DFT results

| formula | symmetry | functional | result | experimental value |
|---|---|---|---|---|
| Cu₃BrCl₂ | #139 | DFT-HSE06 | calculated smallest direct band-gap energy Eg,dir 3.41 eV | - |
| Rb₂ZnSiS₄ | #82 | DFT-HSE06 | calculated smallest direct band-gap energy Eg,dir 4.40 eV | - |
| CuGaI₄ | #112 | DFT-HSE06 | calculated smallest direct band-gap energy Eg,dir 2.04 eV | - |
| RbLi₂PS₄ | #121 | HSEsol | calculated smallest direct band-gap energy Eg,dir 3.45 eV; mass density 2.46 g/cc; signed distance to the hull of all other phases (positive above) 7 meV atom⁻¹ | - |
| Mn₄CrS₅ | #82 | DFT-HSE06 | calculated smallest direct band-gap energy Eg,dir 2.04 eV | - |
| CoFeO₃ | #148 | r²SCAN+rVV10 | calculated smallest direct band-gap energy Eg,dir 1.27 eV | - |
| Ba₃VO₃(BO₃) | #14 | r²SCAN+U | calculated smallest direct band-gap energy Eg,dir 1.32 eV | - |
| LiPtCrO₄ | #74 | DFT-HSE06 | calculated smallest direct band-gap energy Eg,dir 3.30 eV | - |
| Na₄SrP₂ | #166 | DFT-HSE06 | calculated smallest direct band-gap energy Eg,dir 1.53 eV | - |
| vacancy-ordered double perovskite Cs₂PtI₆ | - | HSEsol | calculated smallest direct band-gap energy Eg,dir 1.28 eV; calculated electronic band gap Eg with SOC included 1.13 eV; mass density 5.55 g/cc; signed distance to the hull of all other phases (positive above) -70 meV atom⁻¹ | band gap 1.3 eV (powder, experimental gap), optical gap 1.3 eV (powder, UV-vis-NIR with integrating sphere) |
| Li3Ni2RuO6 | C2 | r²SCAN+U | calculated smallest direct band-gap energy Eg,dir 1.34 eV | - |
| LiBaSb | #194 | DFT-HSE06 | calculated smallest direct band-gap energy Eg,dir 1.46 eV; mass density 4.63 g/cc | - |
| CaVS₂ | #166 | DFT-r2SCAN | calculated smallest direct band-gap energy Eg,dir 1.86 eV | - |
| monoclinic FeNbO₄ | #13 | r²SCAN+U | calculated smallest direct band-gap energy Eg,dir 2.62 eV | optical gap 2.04 eV (monoclinic, powder, diffuse reflectance) |
| NaMnBi | #129 | DFT-HSE06 | calculated smallest direct band-gap energy Eg,dir 1.10 eV | - |
| ZnAl₂SiP₄ | #7 | DFT-HSE06 | calculated smallest direct band-gap energy Eg,dir 2.26 eV | - |